crystal & symmetry & system & method & remark & result & experiment \\
\hline
tetragonal Cl1 F1 Li2(1 1 0) slab & No. 123 & 4.8 Å slab & GGA-PBE & doubtful: the cells may differ in a second way, such as a distortion that only some of them made, so their differences needn't come from the stated change & average nearest-neighbor distance 2.090 Å; z$_{max}$ − z$_{min}$ of the slab's atomic positions 3.035 Å; smallest interatomic separation 1.816 Å & - \\
Nb2CP & P63/mmc & (11-20) surface, 8.2 Å film & GGA-PBEsol & - & vacuum work function 4.1 eV & - \\
monoclinic ordered WS$_{1.25}$Se$_{0.75}$ & No. 6 & substitutional indium on the tungsten site (In$_\text{W}$) (site 3 of 4), with 12.5% indium & PBE0 & - & total magnetization of the cell 1 μB; maximum atom-resolved spin moment 0.208 μB & - \\
zinc-blende CdSe & F-43m & (110) surface, 6.6 Å film & MS2 & - & calculated band gap E$_{g}$ 1.7 eV & bulk CdSe (sphalerite, F-43m): band gap 1.7 eV (300 K, direct) \\
WVS4 & Pmmn & sheet, 1 layer & DFT-LDA & doubtful: it includes the strain energy of another functional's geometry & cleavage energy 0.3 J/m^2 & - \\
monoclinic O4 Ta1 Y1(0 1 0) slab & No. 13 & 5.4 Å slab & DFT-LDA & - & calculated minimum direct band gap 4.709 eV & bulk O4 Ta1 Y1 (C2/c): band gap 5.0 eV (transmittance) \\
wurtzite GaN & P63mc & neutral N vacancy, 36-atom cell & GGA-PBE & doubtful & total magnetization of the cell 0.414 μB; maximum atom-resolved spin moment 0.012 μB & - \\
Ti2N2O & Cmc21 & (010) surface, 12.0 Å film & DFT-LDA & - & IP 4.9 eV & - \\
trigonal ordered Ge$_{0.75}$Si$_{0.25}$ & No. 156 & - & GGA-PBE & doubtful: so small a gap may close between the k-points & calculated band gap E$_{g}$ 0.0 eV & - \\
Au2P3 & C2/m & neutral P vacancy (3-fold site), 30-atom cell, Au-rich & GGA-PBEsol & - & E$_{form}$ 1.8 eV & - \\
rhombohedral Cd1 Pb1 Se2 & No. 166 & - & PET-OMAD-S (machine-learned potential) & - & lowest ω$_{opt}$(Γ) (< 0 if imaginary) 62.77 cm⁻¹ & - \\
monoclinic Al2 Se3 & No. 9 & neutral missing selenium atom (v$_\text{Se}$) (site 1 of 3), supercell of 30 atoms, under aluminum-rich conditions & WC & doubtful: it includes the strain energy of another functional's geometry & E$_{form}$ 0.6 eV & - \\
monoclinic Ge2 Si1(1 0 0) slab & No. 12 & 11.9 Å film with H-terminated surfaces & GGA-PBEsol & - & calculated minimum direct band gap 0.889 eV & - \\
TiMoCu2 & Pmn21 & (100) surface, 6.6 Å film & GGA-PBE & - & vacuum work function 4.5 eV & - \\
trigonal Pd1 Te2(10$\bar{1}$0) slab & No. 164 & 10.6 Å slab & GGA-PBE & - & specific surface energy 0.3 J/m^2 & - \\
Br6 Cd2 Pb1 & - & free-standing 2D crystal & r²SCAN & - & average in-plane Young's modulus of the sheet 22.16 N/m & - \\